crystal; space group; system; method; remark; result; expt.
PtMoO4; P2/c; -; r2SCAN; -; "lattice constant a 4.606 Å; lattice constant b 5.757 Å; lattice constant c 5.073 Å; density 8.767 g/cm³; mean distance to the nearest neighbour 1.937 Å"; -
Rb3ErV2O8; P-3m1; -1.2% biaxial strain in the (11-20) plane; PBEsol; not the ground state; "lattice constant a 5.909 Å; lattice constant c 7.699 Å; density 4.616 g/cm³; mean distance to the nearest neighbour 1.975 Å; shortest distance from Er to its first shell of neighbours 2.213 Å; longest distance from Er to its first shell of neighbours 2.230 Å"; -
AuZn5; Cmmm; -; r2SCAN; -; "lattice constant a 3.864 Å; lattice constant b 11.83 Å; lattice constant c 3.841 Å; density 9.906 g/cm³; mean distance to the nearest neighbour 2.694 Å; shortest distance from Au to another atom 2.724 Å"; -
YSH; P-6m2; -; PBEsol; -; "lattice constant a 3.702 Å; lattice constant c 3.680 Å; density 4.637 g/cm³; mean distance to the nearest neighbour 2.365 Å"; -
B3P2As; Pmm2; at 8 GPa; PBEsol; -; "lattice constant a 3.207 Å; lattice constant b 9.622 Å; lattice constant c 4.536 Å; density 4.017 g/cm³; mean distance to the nearest neighbour 1.944 Å; shortest distance from B to its first shell of neighbours 1.920 Å"; -
TiCo3Al2; P4/mmm; -; PBEsol; -; "lattice constant a 2.898 Å; lattice constant c 8.400 Å; density 6.557 g/cm³; mean distance to the nearest neighbour 2.471 Å"; -
W2Mo2SeTe7; Cm; -1% biaxial strain in the (100) plane; r2SCAN+rVV10; -; "lattice constant a 29.05 Å; lattice constant b 3.478 Å; lattice constant c 6.028 Å; density 8.536 g/cm³; mean distance to the nearest neighbour 2.672 Å; shortest distance from W to its first shell of neighbours 2.551 Å"; -
PtP; R-3m; -3% biaxial strain in the (0001) plane; r2SCAN; -; "lattice constant a 3.814 Å; lattice constant c 16.62 Å; density 10.76 g/cm³; mean distance to the nearest neighbour 2.324 Å; shortest distance from P to its first shell of neighbours 2.324 Å; longest distance from P to its first shell of neighbours 3.093 Å"; -
ordered HfSe1.25S0.75; Pm; Pm order with 54% unlike pairs; HSE06+D3; -; "lattice constant a 6.389 Å; lattice constant b 3.691 Å; lattice constant c 12.85 Å; density 6.708 g/cm³; mean distance to the nearest neighbour 2.585 Å; β of the conventional cell 100.1 °"; -
Ti2Pd2GaSb; Ama2; at 2.5 GPa; HSE06; -; "lattice constant a 8.483 Å; lattice constant b 8.506 Å; lattice constant c 12.00 Å; density 7.673 g/cm³; mean distance to the nearest neighbour 2.550 Å"; -
Zr2Ti2C3; C2/m; -; r2SCAN; -; "lattice constant a 10.86 Å; lattice constant b 3.259 Å; lattice constant c 5.481 Å; density 5.553 g/cm³; mean distance to the nearest neighbour 2.178 Å; β of the conventional cell 104.4 °"; -
Cs2TaSBr5; I4mm; -; HSE06; -; "lattice constant a 7.634 Å; lattice constant c 11.34 Å; density 4.413 g/cm³; mean distance to the nearest neighbour 2.784 Å"; -
WCo2; Fd-3m; spins ferromagnetic; PBEsol; -; "lattice constant a 6.529 Å; density 14.40 g/cm³; mean distance to the nearest neighbour 2.441 Å"; -
C12H10CuN12; P-1; +0.75% biaxial strain in the (001) plane; r2SCAN+D3(BJ); -; "lattice constant a 6.302 Å; lattice constant b 7.152 Å; lattice constant c 9.142 Å; density 1.745 g/cm³; mean distance to the nearest neighbour 1.168 Å; shortest distance from H to its first shell of neighbours 1.009 Å"; -
MgInAlTe4; I-4; -; r2SCAN; -; "lattice constant a 6.235 Å; lattice constant c 12.35 Å; density 4.682 g/cm³; mean distance to the nearest neighbour 2.688 Å"; -
LaPtGe2; Cmcm; +2.4% uniaxial strain along [010]; r2SCAN; -; "lattice constant a 4.384 Å; lattice constant b 17.71 Å; lattice constant c 4.387 Å; density 9.345 g/cm³; mean distance to the nearest neighbour 2.715 Å; shortest distance from Ge to its first shell of neighbours 2.493 Å"; LaPtGe2 (Cmcm): a = 4.377, b = 17.186, c = 4.394 Å (X-ray diffraction, on the paper's own axes)